## AlO6SbSn (space group P312, trigonal)
r²SCAN results
m_h* along the heaviest direction: 23.52 m_0
energy separation to the next band at the valence band maximum: 0.48 eV
minimum same-k energy spacing from the lowest conduction band to the next near the conduction band minimum: 4.68 eV
minimum energy spacing between the highest and second-highest valence bands near the band edge: 0.00 eV

## YGaS2 (yttrium gallium sulfide) (space group R-3m, rhombohedral)
r²SCAN+rVV10 results
m_h* along the heaviest direction: 0.34 m_0
energy separation to the next band at the valence band maximum: 1.98 eV
minimum energy separation to the next conduction band for states near the CBM: 0.64 eV
minimum energy spacing between the highest and second-highest valence bands near the band edge: 1.88 eV

## indium monotelluride (space group C2/m, monoclinic)
r²SCAN+rVV10 results
m_h* along the heaviest direction: 4.75 m_0
energy separation to the next band at the valence band maximum: 0.46 eV
minimum energy separation to the next conduction band for states near the CBM: 1.09 eV
minimum energy spacing between the highest and second-highest valence bands near the band edge: 0.26 eV
mean in-plane effective mass of holes m_h*: 0.23 m_0
measured: InTe (tetragonal, I4/mcm): hole mass = 0.26 m_e

## CsYCdSe3 (cesium yttrium cadmium selenide) (space group Cmcm, orthorhombic)
r²SCAN+rVV10 results
m_h* along the heaviest direction: 3.53 m_0
energy separation to the next band at the valence band maximum: 0.08 eV
minimum energy separation to the next conduction band for states near the CBM: 0.11 eV
minimum energy spacing between the highest and second-highest valence bands near the band edge: 0.01 eV

## half-Heusler BiNiY (space group F-43m, cubic)
r²SCAN+rVV10 results
m_h* along the heaviest direction: 0.28 m_0
energy separation to the next band at the valence band maximum: 0.00 eV
minimum energy separation to the next conduction band for states near the CBM: 2.07 eV
minimum energy spacing between the highest and second-highest valence bands near the band edge: 0.00 eV
max(⟨m_e*⟩, ⟨m_h*⟩): 0.62 m_0
contrast between the preferred directions of electrons and holes: 1.0
measured: hole mass = 0.4 m_e (powder, 300 K, density-of-states mass from Seebeck and Hall data)

## GaTeBr (space group P3m1)
r²SCAN+rVV10 results
m_h* along the heaviest direction: 2.61 m_0
energy separation to the next band at the valence band maximum: 0.00 eV
minimum energy separation to the next conduction band for states near the CBM: 1.40 eV
minimum energy spacing between the highest and second-highest valence bands near the band edge: 0.00 eV
avg. intralayer electron eff. mass: 0.32 m_0

## Br2Ga3SbSe2 (space group Imm2, orthorhombic)
a calculation of effective masses (r²SCAN on HSE06+D3's structure, without spin-orbit coupling) results
remark: or more
m_h* along the heaviest direction: 50 m_0

## LuInGa2O6 (lutetium indium gallium oxide) (space group P-1, triclinic)
r²SCAN results
m_h* along the heaviest direction: 14.91 m_0
energy separation to the next band at the valence band maximum: 0.11 eV
minimum energy separation to the next conduction band for states near the CBM: 3.06 eV
minimum energy spacing between the highest and second-highest valence bands near the band edge: 0.04 eV

## calcium cyanamide (space group R-3m, rhombohedral)
r²SCAN results
m_h* along the heaviest direction: 1.722 m_0
energy separation to the next band at the valence band maximum: 0.00 eV

## TlLaCd3Se5 (thallium lanthanum cadmium selenide) (space group R3m, rhombohedral)
r²SCAN+rVV10 results
m_h* along the heaviest direction: 1.17 m_0
energy separation to the next band at the valence band maximum: 0.50 eV
minimum energy separation to the next conduction band for states near the CBM: 0.66 eV
minimum energy spacing between the highest and second-highest valence bands near the band edge: 0.32 eV
energy of the lowest opposite-spin conduction state above the conduction band minimum: 0.00 eV
magnitude of the exchange splitting of the valence band edge: 0.00 eV

## Hg2IInSe3 (space group P1, triclinic)
r²SCAN+rVV10 results
m_h* along the heaviest direction: 2.65 m_0
energy separation to the next band at the valence band maximum: 0.08 eV
minimum energy separation to the next conduction band for states near the CBM: 1.05 eV
minimum energy spacing between the highest and second-highest valence bands near the band edge: 0.02 eV
energy of the lowest opposite-spin conduction state above the conduction band minimum: 0.00 eV
magnitude of the exchange splitting of the valence band edge: 0.00 eV

## KBiS2 (space group R-3m)
r²SCAN results
m_h* along the heaviest direction: 26.327 m_0
energy separation to the next band at the valence band maximum: 0.89 eV
complexity factor N_v*K* for electrons: 2.0

## copper(I) tetrabromoaluminate (space group P-42c, tetragonal)
r²SCAN+rVV10 results
m_h* along the heaviest direction: 6.50 m_0
energy separation to the next band at the valence band maximum: 0.12 eV
minimum energy separation to the next conduction band for states near the CBM: 1.15 eV
minimum energy spacing between the highest and second-highest valence bands near the band edge: 0.02 eV

## Ca3Ga2N4 (calcium gallium nitride) (space group C2/c, monoclinic)
r²SCAN+rVV10 results
m_h* along the heaviest direction: 1.82 m_0
energy separation to the next band at the valence band maximum: 0.28 eV
minimum energy separation to the next conduction band for states near the CBM: 0.22 eV
minimum energy spacing between the highest and second-highest valence bands near the band edge: 0.19 eV
energy of the lowest opposite-spin conduction state above the conduction band minimum: 0.00 eV
magnitude of the exchange splitting of the valence band edge: 0.00 eV

## Ba2F2Mn2OSe2 (space group I4/mmm, tetragonal)
r²SCAN results
remark: or more
m_h* along the heaviest direction: 50 m_0

## K2P3 (potassium phosphide) (space group Fmmm, orthorhombic)
r²SCAN results
m_h* along the heaviest direction: 2.547 m_0
energy separation to the next band at the valence band maximum: 0.94 eV
complexity factor N_v*K* for electrons: 1.4

## Bi2OS2 (space group P4/nmm, tetragonal)
r²SCAN+rVV10 results
m_h* along the heaviest direction: 15.72 m_0
energy separation to the next band at the valence band maximum: 0.14 eV
minimum energy separation to the next conduction band for states near the CBM: 0.00 eV
minimum energy spacing between the highest and second-highest valence bands near the band edge: 0.00 eV
max(⟨m_e*⟩, ⟨m_h*⟩): 0.25 m_0

## digallium pentatelluride (space group I4/m, tetragonal)
r²SCAN+rVV10 results
m_h* along the heaviest direction: 2.59 m_0
energy separation to the next band at the valence band maximum: 0.57 eV
minimum energy separation to the next conduction band for states near the CBM: 0.57 eV
minimum energy spacing between the highest and second-highest valence bands near the band edge: 0.26 eV
max(⟨m_e*⟩, ⟨m_h*⟩): 0.49 m_0

## TlAlO2 (thallium aluminum oxide) (space group Fd-3m, cubic)
r²SCAN results
m_h* along the heaviest direction: 2.16 m_0
energy separation to the next band at the valence band maximum: 0.70 eV
minimum energy separation to the next conduction band for states near the CBM: 0.92 eV
minimum energy spacing between the highest and second-highest valence bands near the band edge: 0.00 eV
energy of the lowest opposite-spin conduction state above the conduction band minimum: 0.00 eV
magnitude of the exchange splitting of the valence band edge: 0.00 eV

## AsBaFMn (space group P4/nmm, tetragonal)
r²SCAN results
remark: or more
m_h* along the heaviest direction: 50 m_0

## AsCaMn2P (space group P21/m, monoclinic)
r²SCAN+rVV10 results
m_h* along the heaviest direction: 1.36 m_0
energy separation to the next band at the valence band maximum: 0.02 eV
minimum energy separation to the next conduction band for states near the CBM: 0.12 eV
minimum energy spacing between the highest and second-highest valence bands near the band edge: 0.01 eV
energy of the lowest opposite-spin conduction state above the conduction band minimum: 0.00 eV
magnitude of the exchange splitting of the valence band edge: 0.00 eV

## rock salt calcium telluride
r²SCAN results
m_h* along the heaviest direction: 0.611 m_0
energy separation to the next band at the valence band maximum: 0.00 eV

## SrMn2P2 (strontium manganese phosphide) (space group P-3m1, trigonal)
r²SCAN+rVV10 results
m_h* along the heaviest direction: 1.71 m_0
energy separation to the next band at the valence band maximum: 0.00 eV
minimum energy separation to the next conduction band for states near the CBM: 1.07 eV
minimum energy spacing between the highest and second-highest valence bands near the band edge: 0.00 eV

## ordered Ga1.5Al0.5O3 (space group R3, rhombohedral)
r²SCAN results
m_h* along the heaviest direction: 2.35 m_0
energy separation to the next band at the valence band maximum: 0.21 eV
minimum energy separation to the next conduction band for states near the CBM: 3.41 eV
minimum energy spacing between the highest and second-highest valence bands near the band edge: 0.06 eV

## antifluorite lithium oxide
r²SCAN results
m_h* along the heaviest direction: 2.18 m_0
energy separation to the next band at the valence band maximum: 0.00 eV
minimum energy separation to the next conduction band for states near the CBM: 5.00 eV
minimum energy spacing between the highest and second-highest valence bands near the band edge: 0.00 eV

## HInSSi (space group P21/m, monoclinic)
r²SCAN+rVV10 results
m_h* along the heaviest direction: 2.34 m_0
energy separation to the next band at the valence band maximum: 0.17 eV
minimum energy separation to the next conduction band for states near the CBM: 0.91 eV
minimum energy spacing between the highest and second-highest valence bands near the band edge: 0.09 eV
energy of the lowest opposite-spin conduction state above the conduction band minimum: 0.00 eV
magnitude of the exchange splitting of the valence band edge: 0.00 eV